| crystal | space group | case | lab value | functional | remark | result |
|---|---|---|---|---|---|---|
| Al1 Ni3 | P6$_3$/mmc | - | Al1 Ni3 (cubic Cu3Au type (L1_2), Pm-3m): ordered moment = 0.075 μB (for Ni, magnetisation) | DFT-r2SCAN | - | density of states N(E) averaged over approximately E$_F$ ± 0.4 eV 0.740 states/eV per atom; DOS spin polarization near E$_F$ -43.88 %; largest atomic spin magnetic moment 0.289 μB |
| Al4 Cr1 | I4/m | (001) face, 10.3 Å thick film | - | DFT-r2SCAN | - | magnetization M 0.63 Bohr magnetons per atom |
| Cs6 Fe2 O5 | Cm | Rb$_{Cs}$ (18-fold site), substituted fraction x = 1/12 | - | GW (G0W0 from r2SCAN) | - | computed largest gap near E$_F$ 2.412 eV; computed HOMO-LUMO gap 2.412 eV |
| Cu1 Pt2 Sc4 Zn1 | R-3m | (11-20) face, 11.5 Å thick film | - | r2SCAN+SOC | - | work function φ 3.70 eV |
| Ge1 Os1 | P2$_1$3 | - | - | DFT-r2SCAN | - | hole effective mass (harmonic mean over directions) 0.824 m_e; median optical transition energy 2.827 eV |
| MgTi2Pd9 | P4/mmm | neutral Pd-on-Mg antisite, 48-atom cell | - | r2SCAN+SOC | - | density of states N(E) averaged over approximately E$_F$ ± 0.4 eV 0.611 states/eV per atom |
| Cd1 Pb3 Se3 Te1 | R3m | Te$_{Se}^{0}$ (site 1 of 3), 32-site supercell, all Δμ = 0 relative to the elemental phases | - | PET-OMat-S (machine-learned potential) | - | E$_f$ 0.37 eV |
| In7 Sc3 | P-1 | Hf$_{Sc}$ (next to 10 In and 2 Sc), substituted fraction x = 1/9 | - | DFT-HSE06 | - | density of states N(E) averaged over approximately E$_F$ ± 0.4 eV 0.406 states/eV per atom |
| As4 Bi12 S23 Sb1 | Cm | - | - | DFT-PBEsol | doubtful | largest atomic spin magnetic moment 0.048 μB |
| S3 Se4 Sn4 Te1 | R3m | Te$_{Sn}^{0}$ (next to 3 S and 3 Se), supercell of 24 atoms | - | DFT-HSE06 | - | computed largest gap near E$_F$ 0.633 eV; computed HOMO-LUMO gap 0.633 eV |
| Ca2 Rh1 Zn3 | P6$_3$/mmc | - | - | MACE-MPA-0 (machine-learned potential) | - | second-order elastic constant C$_{44}$ 34.84 GPa; Poisson's ratio (Hill) 0.294; longitudinal wave speed c$_L$ in a polycrystal 4.119 km/s; polycrystalline shear wave velocity 2.225 km/s; elastic-constant Debye temperature T$_D$ 276.1 K |
| Zr6IrTeSe | P-62c | - | - | SOGGA | doubtful: it includes the strain energy of another functional's geometry | formation energy from the elements -0.80 eV/atom |
| Al4 Cr3 Mn4 Mo4 W1 | P-43m | - | - | DFT-PBEsol | - | ρ 8.310 g/cm3; average nearest-neighbor distance 2.553 Å; lattice constant a 5.945 Å; mean interatomic distance between chromium and its 8 nearest neighbouring atoms 2.561 Å; mean interatomic distance between tungsten and its 8 nearest neighbouring atoms 2.614 Å |
| Cd2 Pb1 Se4 Zn1 | Cm | (010) face, 10.6 Å thick film | - | HSEsol | - | ionisation energy 5.53 eV |
| Al1 Co2 Ti1 | Imm2 | - | - | DFT-r2SCAN | - | density of states N(E) averaged over approximately E$_F$ ± 0.2 eV 0.624 states/eV per atom; average v$_F$ 2.855 10⁵ m/s |
| BaCuCoF6 | C2 | (100) surface, 11.2 Å film | - | DFT-HSE06 | - | EA 4.97 eV |